Measurements on unstrained MgO (rock-salt, Fm-3m) find a band gap of 7.8 eV (approximate). When MgO (P42/mnm) (on the lattice of ZnO) is calculated with HSE06, the calculated min. direct gap is 5.315 eV.

When TlGaSe2 (I4/mcm) is calculated with GLLB-SC, the calculated min. direct gap is 1.423 eV.

Experimentally, Pb2ScNbO6 (alloy, Pm-3m) has a band gap of 3.2 eV (optical absorption edge). When Pb2ScNbO6 (Amm2) is calculated with HSEsol, the calculated min. direct gap is 3.692 eV.

We ran PBE on MgCdZn$_{2}$O$_{4}$ (Pm, no. 6) and found that its calculated min. direct gap is 0.752 eV.